When tetragonal SrHfO3 in I4/mcm is calculated with G₀W₀@r2SCAN, the lowest direct QP gap from one-shot GW starting from r2SCAN is 6.45 eV and the energy difference between the lowest direct and fundamental quasiparticle gaps (G₀W₀, r²SCAN starting point) is 0.08 eV. Experimentally, SrHfO3 (Pnma) has a band gap of 6.1 eV (film, spectroscopic ellipsometry). We ran G₀W₀@r2SCAN on CsTaF6 in P42/mcm and found that its lowest direct QP gap from one-shot GW starting from r2SCAN is 11.37 eV and its energy difference between the lowest direct and fundamental quasiparticle gaps (G₀W₀, r²SCAN starting point) is 0.04 eV. When orthorhombic Rb₂SnAs₂ in Ibam is calculated with G₀W₀@r2SCAN, the lowest direct QP gap from one-shot GW starting from r2SCAN is 2.20 eV and the energy difference between the lowest direct and fundamental quasiparticle gaps (G₀W₀, r²SCAN starting point) is 0.26 eV. We ran G₀W₀@r2SCAN on CaAl2Si2-type BaCd₂As₂ in P-3m1 (start: r²SCAN) and found that its lowest direct QP gap from one-shot GW starting from r2SCAN is 1.01 eV and its energy difference between the lowest direct and fundamental quasiparticle gaps (G₀W₀, r²SCAN starting point) is 0.00 eV. In experiments on BaCd2As2 (P-3m1), the band gap is 0.4 eV (CaAl2Si2-type trigonal, ceramic, four-probe electrical resistivity versus temperature). When perovskite strontium hafnium sulfide in Pnma (start: r²SCAN) is calculated with G₀W₀@r2SCAN, the lowest direct QP gap from one-shot GW starting from r2SCAN is 2.67 eV and the energy difference between the lowest direct and fundamental quasiparticle gaps (G₀W₀, r²SCAN starting point) is 0.00 eV. When Sr2MgGe2O7 in P-421m is calculated with G₀W₀@r2SCAN, the lowest direct QP gap from one-shot GW starting from r2SCAN is 6.72 eV and the energy difference between the lowest direct and fundamental quasiparticle gaps (G₀W₀, r²SCAN starting point) is 0.10 eV. We ran G₀W₀@r2SCAN on anhydrite (calcium sulphate) and found that its lowest direct QP gap from one-shot GW starting from r2SCAN is 10.24 eV and its energy difference between the lowest direct and fundamental quasiparticle gaps (G₀W₀, r²SCAN starting point) is 0.52 eV. When orthorhombic rubidium oxalate (Rb₂C₂O₄) in Cmmm (start: r²SCAN) is calculated with G₀W₀@r2SCAN, the lowest direct QP gap from one-shot GW starting from r2SCAN is 6.90 eV and the energy difference between the lowest direct and fundamental quasiparticle gaps (G₀W₀, r²SCAN starting point) is 0.14 eV. We ran G₀W₀@r2SCAN on rhombohedral potassium calcium chloride (KCaCl₃) in R-3 and found that its lowest direct QP gap from one-shot GW starting from r2SCAN is 8.83 eV and its energy difference between the lowest direct and fundamental quasiparticle gaps (G₀W₀, r²SCAN starting point) is 0.00 eV. When Ca3N2 in Ia-3 is calculated with G₀W₀@r2SCAN, the lowest direct QP gap from one-shot GW starting from r2SCAN is 2.24 eV and the energy difference between the lowest direct and fundamental quasiparticle gaps (G₀W₀, r²SCAN starting point) is 0.05 eV. When Ca3N2 (Ia-3) is measured, the band gap is 1.55 eV (α, anti-bixbyite). We ran G₀W₀@r2SCAN on tetragonal indium(I) tetrafluoroborate (InBF₄) in I-42m (start: r²SCAN) and found that its lowest direct QP gap from one-shot GW starting from r2SCAN is 7.79 eV and its energy difference between the lowest direct and fundamental quasiparticle gaps (G₀W₀, r²SCAN starting point) is 0.11 eV. When cubic SrHfF₆ in Fm-3m (start: r²SCAN) is calculated with G₀W₀@r2SCAN, the lowest direct QP gap from one-shot GW starting from r2SCAN is 11.73 eV and the energy difference between the lowest direct and fundamental quasiparticle gaps (G₀W₀, r²SCAN starting point) is 0.00 eV. When trigonal LiScZr₂Se₆ in P-31m (start: r²SCAN) is calculated with G₀W₀@r2SCAN, the lowest direct QP gap from one-shot GW starting from r2SCAN is 2.36 eV and the energy difference between the lowest direct and fundamental quasiparticle gaps (G₀W₀, r²SCAN starting point) is 0.81 eV. When tetragonal zinc aluminum telluride (ZnAl₂Te₄) in I-4 (start: r²SCAN) is calculated with G₀W₀@r2SCAN, the lowest direct QP gap from one-shot GW starting from r2SCAN is 3.00 eV and the energy difference between the lowest direct and fundamental quasiparticle gaps (G₀W₀, r²SCAN starting point) is 0.01 eV. We ran G₀W₀@r2SCAN on orthorhombic strontium sulfate (SrSO₄) in Cmcm (start: r²SCAN) and found that its lowest direct QP gap from one-shot GW starting from r2SCAN is 9.73 eV and its energy difference between the lowest direct and fundamental quasiparticle gaps (G₀W₀, r²SCAN starting point) is 0.38 eV. When cubic Rb₂SeBr₆ in Fm-3m (start: r²SCAN) is calculated with G₀W₀@r2SCAN, the lowest direct QP gap from one-shot GW starting from r2SCAN is 3.34 eV and the energy difference between the lowest direct and fundamental quasiparticle gaps (G₀W₀, r²SCAN starting point) is 0.35 eV. We ran G₀W₀@r2SCAN on monoclinic zirconium molybdate (ZrMo₂O₈) in C2/m and found that its lowest direct QP gap from one-shot GW starting from r2SCAN is 5.00 eV and its energy difference between the lowest direct and fundamental quasiparticle gaps (G₀W₀, r²SCAN starting point) is 0.20 eV. When NaLaS2 in P63/mmc is calculated with G₀W₀@r2SCAN, the lowest direct QP gap from one-shot GW starting from r2SCAN is 3.92 eV and the energy difference between the lowest direct and fundamental quasiparticle gaps (G₀W₀, r²SCAN starting point) is 0.28 eV. When tetragonal Ba₉Sr₁₁O₂₀ in P4/mmm (start: r²SCAN) is calculated with G₀W₀@r2SCAN, the lowest direct QP gap from one-shot GW starting from r2SCAN is 3.67 eV and the energy difference between the lowest direct and fundamental quasiparticle gaps (G₀W₀, r²SCAN starting point) is 0.00 eV. When RbYS2 in R-3m is calculated with G₀W₀@r2SCAN, the lowest direct QP gap from one-shot GW starting from r2SCAN is 4.80 eV and the energy difference between the lowest direct and fundamental quasiparticle gaps (G₀W₀, r²SCAN starting point) is 0.74 eV. When double perovskite barium indium tantalate is calculated with G₀W₀@r2SCAN, the lowest direct QP gap from one-shot GW starting from r2SCAN is 6.38 eV and the energy difference between the lowest direct and fundamental quasiparticle gaps (G₀W₀, r²SCAN starting point) is 0.03 eV. When HgZn2Cl6 in C2/m (start: r²SCAN) is calculated with G₀W₀@r2SCAN, the lowest direct QP gap from one-shot GW starting from r2SCAN is 5.31 eV and the energy difference between the lowest direct and fundamental quasiparticle gaps (G₀W₀, r²SCAN starting point) is 0.14 eV. We ran G₀W₀@r2SCAN on InSCl in P21/m and found that its lowest direct QP gap from one-shot GW starting from r2SCAN is 3.58 eV and its energy difference between the lowest direct and fundamental quasiparticle gaps (G₀W₀, r²SCAN starting point) is 0.07 eV. We ran G₀W₀@r2SCAN on monoclinic NaInS₂ in P2 (start: r²SCAN) and found that its lowest direct QP gap from one-shot GW starting from r2SCAN is 1.81 eV and its energy difference between the lowest direct and fundamental quasiparticle gaps (G₀W₀, r²SCAN starting point) is 0.60 eV.